Calculated properties

compound & space group & system & theory & calculated E$_{gap}$ [eV] & expt. \\
\hline
ZnHgCd$_3$S$_5$(11$\bar{2}$0) slab & R3m & d$_{slab}$ = 8.1 Å & hybrid DFT (HSE06) & 2.41 & - \\
RhNb$_3$ & Fm$\bar{3}$m & - & BEEF-vdW & 0.00 & RhNb3 (Pm-3n): band gap 0 eV (a metal, no gap) \\